Calculated properties

## tetragonal Cs3H2F (I4/mmm, tetragonal)
rSCAN results
remark: doubtful: it includes the strain energy of another functional's geometry
formation energy: -1.09 eV per atom

## hexagonal Al3IrTa2 (P6_3/mmc, hexagonal)
MACE-MPA-0 (machine-learned potential) results
formation energy: -0.55 eV per atom

## orthorhombic AlNi4 (Imma, orthorhombic)
HSE06 results
remark: doubtful: it includes the strain energy of another functional's geometry
formation energy: -0.29 eV per atom

## cubic CoRhHfSc (F-43m, cubic)
OFR2 results
remark: doubtful: it includes the strain energy of another functional's geometry
formation energy: -0.65 eV per atom

## cubic AlZnAuSc (F-43m, cubic)
optB88-vdW results
remark: doubtful: it includes the strain energy of another functional's geometry
formation energy: -0.58 eV per atom

## AgCu9 (Pmmm)
HSE06 results
remark: doubtful: it includes the strain energy of another functional's geometry
formation energy: 0.04 eV per atom

## kyanite (Al2SiO5) (P-1, triclinic)
r2SCAN results
formation energy: -3.21 eV per atom
measured: formation enthalpy = -2594 kJ/mol (298 K, NIST-JANAF thermochemical tables)

## Nb4Co3Ir (Pm)
r2SCAN results
formation energy: -0.18 eV per atom

## monoclinic Zn3Hg3Se3STe2 (Cm, monoclinic)
PET-OMat-S (machine-learned potential) results
formation energy: -0.37 eV per atom

## tetragonal GeSiC (I4_1md, tetragonal)
r2SCAN results
formation energy: 0.39 eV per atom

## Zr3Pt (Pm-3n)
PET-OMAD-S (machine-learned potential) results
formation energy: -0.59 eV per atom

## tetragonal Co4Ir (I4/m, tetragonal)
PBEsol results
formation energy: 0.04 eV per atom